rhombohedral ordered Ga0.5Al0.5BN2 (R3m, rhombohedral), under 5 GPa by MACE-MPA-0 (machine-learned potential) -> volume 8.2 Å³/atom
orthorhombic intermetallic MnInAl (Pmmm, orthorhombic) by PBEsol -> formation energy 0.03 eV/atom
rhombohedral LaCuO3 by r2SCAN+D3(BJ) -> formation energy -2.29 eV/atom
LaSc3O6 (R-3), on the lattice of YSc3O6 by PBEsol -> theoretical smallest direct gap 4.127 eV
tetragonal titanium zirconium nitride TiZr5N6 (P4/mmm, tetragonal) by LDA -> volume 11.3 Å³/atom
monoclinic magnesium lanthanum hafnium oxide MgLa2HfO6 (C2/m, monoclinic) by r2SCAN -> lowest optical phonon at the zone centre (negative if imaginary) 84.79 cm⁻¹, mean electronic relative permittivity 4.378, long-wavelength refractive index (mean over directions) 2.092
Na2PtI6 (R-3), +3% uniaxial strain along [11-20], other dimensions held by HSE06+D3(BJ) -> theoretical smallest direct gap 2.011 eV, energy relative to the unstrained cell 2.937 meV/atom, uniaxial stress, positive in tension 0.925 GPa
orthorhombic ordered Cs0.25K0.75Cl (Cmmm, orthorhombic), (010) in-plane biaxial strain of +1.5% by PET-OMAD-S (machine-learned potential) -> lowest optical phonon at the zone centre (negative if imaginary) 46.65 cm⁻¹
orthorhombic ordered Si0.5Ge0.5 (Amm2, orthorhombic), using the SiSn cell parameters by HSE06 (remark: without LO-TO splitting) -> highest zone-center phonon frequency 368 cm-1; vs lab value: Si0.5Ge0.5 (diamond-type random alloy, Fd-3m): highest zone-centre phonon = 490 cm⁻¹ (film, 300 K, Raman scattering)
MnCo2Al (Fm-3m) by LDA -> density of states within about 0.2 eV of the Fermi level 0.554 states/eV per atom, mean Fermi velocity 1.564 10⁵ m/s, spin polarisation near the Fermi level 84.92 %, largest spin moment on one atom 2.508 μB
orthorhombic intermetallic TiNbMo3Al (Amm2, orthorhombic) by HSE06 -> density of states within about 0.2 eV of the Fermi level 0.664 states/eV per atom
tetragonal TaMoSi2P2 (P4mm, tetragonal) by PET-OMAD-S (machine-learned potential) -> bulk modulus 185 GPa